{"formula": "Al3B2As5", "sg": "#44", "xc": "PBE0", "transverse speed of sound in a polycrystal [km/s]": 3.888, "elastic Debye temperature [K]": 481.6}
{"formula": "Y3Zn2CdIn6", "sg": "#12", "case": "+2% [010] uniaxial strain, lateral dimensions fixed", "xc": "r²SCAN", "density of states within about 0.4 eV of the Fermi level [states/eV per atom]": 0.345, "energy relative to the unstrained cell [meV/atom]": 3.260, "uniaxial stress, positive in tension [GPa]": 2.249}
{"formula": "CaPt3Si", "sg": "#107", "xc": "r²SCAN", "lattice constant a [Å]": 4.053, "lattice constant c [Å]": 10.83, "density [g/cm³]": 12.20, "mean distance to the nearest neighbour [Å]": 2.447}
{"formula": "rhombohedral LN", "sg": "#161", "case": "biaxial ε∥ = -2%, (0001) plane", "measured": "unstrained LiNbO3 (R-3): highest zone-centre phonon 738 cm⁻¹ (powder, Raman scattering)", "xc": "r²SCAN", "remark": "without LO-TO splitting", "highest zone-center phonon frequency [cm-1]": 897}
{"formula": "ScLaPt2Al2", "sg": "#164", "xc": "r²SCAN", "volume [Å³/atom]": 20.3}
{"formula": "Sr3BaS4", "sg": "#65", "xc": "MACE-MPA-0 (machine-learned potential)", "formation energy [eV/atom]": -2.12}
{"formula": "SbGa3P4", "sg": "#156", "xc": "r²SCAN", "density of states within about 0.2 eV of the Fermi level [states/eV per atom]": 0.277}
{"formula": "BeCdO2", "sg": "#122", "case": "uniaxial strain ε = -2% along [100]", "xc": "GGA-PBEsol", "energy relative to the unstrained cell [meV/atom]": 1.720, "uniaxial stress, positive in tension [GPa]": -2.552}
{"formula": "Sn3SiO8", "sg": "#65", "xc": "BLYP", "volume [Å³/atom]": 11.7}
{"formula": "tantalum mononitride", "sg": "#194", "measured": "volume 9.89 Å³/atom (diffraction)", "xc": "r²SCAN", "volume [Å³/atom]": 10.7}
{"formula": "KNaZn2P2", "sg": "#164", "xc": "PET-OMat-S (machine-learned potential)", "volume [Å³/atom]": 22.8}
{"formula": "CuAl2-type diiron boride", "measured": "ordered moment 1.9 μB (tetragonal CuAl2-type, for Fe)", "xc": "GGA-PBEsol", "density of states within about 0.4 eV of the Fermi level [states/eV per atom]": 0.873, "spin polarisation near the Fermi level [%]": -4.70, "largest spin moment on one atom [μB]": 1.697}
{"formula": "SnGeSi4", "sg": "#156", "xc": "HSE06", "formation energy [eV/atom]": 0.11}
{"formula": "Hg3ZnSTe3", "sg": "#160", "xc": "LDA", "remark": "without LO-TO splitting", "highest zone-center phonon frequency [cm-1]": 259}
{"formula": "HgZn2CdSSe3", "sg": "#8", "case": "biaxial ε∥ = +1.5%, (001) plane", "xc": "r2SCANh", "calculated band gap [eV]": 1.32}
{"formula": "Si7Ge", "sg": "#121", "xc": "HSE06", "volume [Å³/atom]": 20.3}
{"formula": "NiZn4Cu2", "sg": "#139", "xc": "r²SCAN", "formation energy [eV/atom]": -0.10}
{"formula": "CsScS2", "sg": "#194", "xc": "vdW-DF3-opt2", "remark": "without LO-TO splitting", "highest zone-center phonon frequency [cm-1]": 358}
{"formula": "FeB-type titanium monosilicide", "xc": "GGA-PBEsol", "electron-phonon coupling constant λ": 0.114, "electrons' mean free path at 300 K [nm]": 15.98}
{"formula": "La2Y2PSbBi2", "sg": "#10", "xc": "r²SCAN", "volume [Å³/atom]": 31.5}
{"formula": "MgScRh", "sg": "P-62m", "xc": "HSE06", "remark": "doubtful: it includes the strain energy of another functional's geometry", "formation energy [eV/atom]": -0.71}
{"formula": "Mg3ZnO4", "sg": "#123", "xc": "rMS-RPBEl", "formation energy [eV/atom]": -2.23}
{"formula": "Pt5Ag3", "sg": "#65", "xc": "HSE06", "formation energy [eV/atom]": 0.02}
{"formula": "Ga2O3", "sg": "Pbcn", "measured": "Ga2O3 (beta, monoclinic, C2/m): band gap 4.6 eV (powder, 300 K, diffuse reflectance)", "xc": "LDA", "calculated band gap [eV]": 2.57}
{"formula": "TlGa4AlP6", "sg": "#156", "xc": "r²SCAN", "remark": "without LO-TO splitting", "highest zone-center phonon frequency [cm-1]": 459}
{"formula": "SrNbNO2", "sg": "P4mm", "case": "+4.5% shear strain between [100] and [001]", "measured": "unstrained SrNbNO2 (alloy, I4/mcm): band gap 1.9 eV (optical absorption edge)", "xc": "GW (G0W0 from PBE)", "calculated band gap [eV]": 2.94}
{"formula": "RhCo4", "sg": "#166", "xc": "r²SCAN", "net magnetic moment [μB/atom]": 1.64}
{"formula": "CdInAlO4", "sg": "#74", "case": "in the MgInAlO4 lattice", "xc": "SCAN0", "calculated band gap [eV]": 4.49}
{"formula": "W5Pt", "sg": "#65", "xc": "HSE06", "remark": "without LO-TO splitting", "highest zone-center phonon frequency [cm-1]": 204}
{"formula": "CaLuRh2", "sg": "#123", "xc": "OFR2", "formation energy [eV/atom]": -0.62}
{"formula": "Ga3P2Sb", "sg": "#44", "measured": "Ga3P2Sb (alloy, F-43m): band gap 1.7 eV (film, spectroscopic ellipsometry)", "xc": "HSE06", "calculated band gap [eV]": 1.43}
{"formula": "Ga4P2AsSb", "sg": "#25", "xc": "HISS", "volume [Å³/atom]": 22.5}